Lu2Cu3In (P63/mmc) / DFT-r2SCAN / ΔEf -0.3 eV atom⁻¹
MgSb2O6 (P-31m) / DFT-PBE / ΔEf -1.7 eV atom⁻¹; vs experiment: MgSb2O6 (P42/mnm): formation enthalpy = -1733 kJ/mol (at 298 K, from the Gibbs energy and entropy)
ScZrNiSi2 (C2/m) / DFT-r2SCAN / mean atomic volume 16 Å³ per atom
Nd2O3 (P4/mbm) / DFT-r2SCAN / volumetric mass density 7.74 g/cm³ / energy above the lowest-energy combination of other phases 329 meV atom⁻¹; vs experiment: Nd2O3 (P-3m1): density = 7.24 g/cm³ (293 K)
Na6CuPd2O6 (Cmmm) / DFT-r2SCAN (remark: the magnetic order is undecided) / magnetic moment 0.1 Bohr magnetons per atom
BeSiO3 (Cc) / DFT-r2SCAN / mean atomic volume 12 Å³ per atom
LiGaSi2O6 clinopyroxene (C2/c) / DFT-HSE06 / computed minimum direct energy gap 6.67 eV
CoRuSe4 (P2_1/c) / DFT-r2SCAN / volumetric mass density 7.54 g/cm³ / energy above the lowest-energy combination of other phases 22 meV atom⁻¹ / cohesive energy Ec 3.93 eV atom⁻¹ / density of states at the Fermi level 0.25 per eV per atom
La4Mn3O12 (I4/m) / DFT-PBEsol / computed minimum direct energy gap 0.08 eV
BC4 (R-3m) / DFT-PBE / mean atomic volume 6 Å³ per atom
Li3LuY2As4 (R-3m) / DFT-r2SCAN / volumetric mass density 5.61 g/cm³ / energy above the lowest-energy combination of other phases 8 meV atom⁻¹ / cohesive energy Ec 4.27 eV atom⁻¹ / density of states at the Fermi level 0.04 per eV per atom
NaAlI4 (P-42c) / DFT-PBE / volumetric mass density 2.91 g/cm³ / energy above the lowest-energy combination of other phases 15 meV atom⁻¹ / cohesive energy Ec 2.53 eV atom⁻¹
PdAu3Bi2 (R-3m) / DFT-r2SCAN / mean atomic volume 21 Å³ per atom
PtS (P4_2/mmc), spin polarization neglected / DFT-r2SCAN / ΔEf -0.5 eV atom⁻¹; vs experiment: PtS (P42/mmc): formation enthalpy = -83.7 kJ/mol (powder, 298 K)
Sr8LaRh (R-3m) / DFT-PBE / magnetic moment 0.0 Bohr magnetons per atom
Sr2Ca5Ir3N10 (P4mm) / DFT-r2SCAN / mean atomic volume 16 Å³ per atom
NaFe(AsO4)F (C2/c) / a test of r²SCAN+U's magnetic order (no splitting calculated) / average altermagnetic spin splitting (HSE06) 0.000 eV
KCuMnS2 (Cccm) / DFT-PBE / highest magnetic moment on any atom 3.47 Bohr magnetons / saturation magnetisation μ_0M_s 0.00 T / magnetic energy difference ΔE = E_other − EFM (lowest-energy other order) -485 meV per magnetic atom
FeB-type YNi (Pnma) / the RPA on formation and cohesion (on PBEsol's orbitals) / RPA-calculated E_form -0.37 eV atom⁻¹
BiMnO3 (R-3) / DFT-HSE06 / mean atomic volume 12 Å³ per atom
Na3P (Fm-3m) / r²SCAN+rVV10 / volumetric mass density 2.03 g/cm³ / energy above the lowest-energy combination of other phases 44 meV atom⁻¹ / cohesive energy Ec 2.16 eV atom⁻¹; vs experiment: Na3P (P63/mmc): density = 1.74 g/cm³
Mn4SnTe5 (C2221) / r²SCAN+rVV10 / ΔEf -0.4 eV atom⁻¹
Na2Sr(OH)2S·6H2O (P4mm), gap: HSE06, wavelength: 589, thickness: 500 / r²SCAN+rVV10 / computed Kane energy at the minimum direct band gap 1.07 eV
Cs6Pd2Pt (P-62m) / DFT-PBE / magnetic moment 0.0 Bohr magnetons per atom